First-principles data

At the r²SCAN level, Ti2NiPd (Pmm2) shows an average volume per atom of 14 A^3/atom.
At the r2SCAN+D4 level, TeClF5 (Cc) shows an average volume per atom of 18 A^3/atom.
At the GGA-PBE level, BaPtTe (P63/mmc) shows an average volume per atom of 30 A^3/atom.
At the r²SCAN level, Cs2MnO3 (C2/m) shows an average volume per atom of 28 A^3/atom.
At the r2SCAN+rVV10 level, MgAu2Cl4 (C2/m) shows an average volume per atom of 23 A^3/atom.
When LiBF4 (P3121) is measured, the volume is 12.67 Å³/atom (200 K, diffraction). According to PBE0, LiBF4 (P1) has an average volume per atom of 14 A^3/atom.
According to r²SCAN, BaIr (Pnma) has an average volume per atom of 31 A^3/atom.
At the GGA-PBE level, CsBaBi (P4/nmm) shows an average volume per atom of 56 A^3/atom.